Calculated properties

Q: What does r²SCAN+rVV10 give for Ti$_2$CoNi (space group Amm2)?
A: The ΔE$_f$ is -0.34 eV per atom.

Task: estimate the DFT (PBEsol) result for a (110) film of IrCu (about 8 Å thick ({110} on the underlying tetragonal axes)).
Answer: vacuum work function 5.30 eV

Task: estimate the DFT-LDA result for the Au$_8$Sn(001) surface (space group I4/mmm) (4.1 Å slab) (remark: doubtful: it includes the strain energy of another functional's geometry).
Answer: E$_{surf}$ 1.65 J m-2

Q: What does r2SCAN meta-GGA give for the Sc$_3$HfSn$_2$C$_2$(11$\bar{2}$0) surface (space group P3m1) (5.0 Å slab)?
A: The E$_{surf}$ is 1.78 J m-2.

Task: estimate the r2SCAN meta-GGA result for v$_{\mathrm{Ti}}$[0] (site 3 of 4) in Ti$_5$VC$_3$ (space group Cmmm) (36-atom supercell).
Answer: density of electronic states g(E) within roughly 0.4 eV on either side of the Fermi level 0.658 states/eV per atom

Measurements on Li2S (Fm-3m) find a formation enthalpy of -440 kJ/mol, or -1.52 eV/atom (298 K, thermochemical tables).
Q: What does r2SCAN meta-GGA give for antifluorite Li2S (space group Fm-3m) (remark: doubtful: it includes the strain energy of another functional's geometry)?
A: The ΔE$_f$ is -1.54 eV per atom.

Q: What does HISS give for Hf$_3$PtSe$_8$ (space group C2/m)?
A: The computed minimum direct band gap is 1.414 eV and the m$_h$* (harmonic average over directions) is 0.328 mₑ.

Task: estimate the HSE06 hybrid DFT result for Co substituting for Ga in Mo2GaC MAX phase (space group P63/mmc) (1 in 8) (remark: doubtful: it includes the strain energy of another functional's geometry).
Answer: ΔE$_{sub}$ 0.98 eV

Task: estimate the HSE06 hybrid DFT result for H$_{\mathrm{i}}$[0] in NbW$_5$Mo$_2$ (space group C2/m) (24-atom supercell).
Answer: density of electronic states g(E) within roughly 0.4 eV on either side of the Fermi level 0.347 states/eV per atom

Q: What does r2SCAN meta-GGA give for PrSn$_2$ (space group Cmmm)?
A: The magnetic moment per atom is 0.77 μB/atom.

Task: estimate the r²SCAN+D3(BJ) result for InAl2NAs2 (space group Cm).
Answer: V/N 19.1 Å3/atom

Q: What does PET-OMAD-S (machine-learned potential) give for SrCaMg$_8$Ge$_6$ (space group I4/mmm)?
A: The modulus of rigidity (Hill average) is 27.70 GPa, the Hill-averaged Young's modulus is 69.67 GPa, the max. Γ phonon freq. (computed cell) is 296.7 cm^-1, the energy of mixing ΔE$_{mix}$ (reference states: SrMg$_4$Ge$_3$ and CaMg$_4$Ge$_3$, both in space group P4/mmm) is 0.683 meV/atom, the Hill-averaged Poisson ratio is 0.257 and the speed of sound (longitudinal, polycrystalline) is 4.871 km s⁻¹.

Task: estimate the r2SCAN meta-GGA result for Ti$_{\mathrm{Al}}$[0] (site 1 of 3) in TiRu$_6$Al$_5$ (space group I4/mmm) (24-atom supercell).
Answer: mean outward NN displacement Δr around the defect 0.007 Å and largest host-atom relaxation distance 0.025 Å

Task: estimate the MS-PBEl result for Mn$_{\mathrm{Hg}}$ in cubic HgTe (space group F$\bar{4}$3m) (sublattice concentration 1/16).
Answer: total magnetization of the cell 4.926 μ_B and maximum local spin moment 4.337 μ_B

Task: estimate the r2SCAN meta-GGA result for Li2CuRhO4 (space group P2/m).
Answer: density of electronic states g(E) within roughly 0.4 eV on either side of the Fermi level 0.342 states/eV per atom, DOS spin polarization near E$_F$ -9.10 % and maximum local spin moment 0.435 μ_B

Task: estimate the r2SCAN meta-GGA result for AlFeNi$_2$C (space group P4/mmm) (remark: doubtful).
Answer: modulus of rigidity (Hill average) 93.70 GPa, Hill-averaged Young's modulus 242.9 GPa, C11 401.9 GPa, C12 126.5 GPa, C13 92.79 GPa and C33 363.9 GPa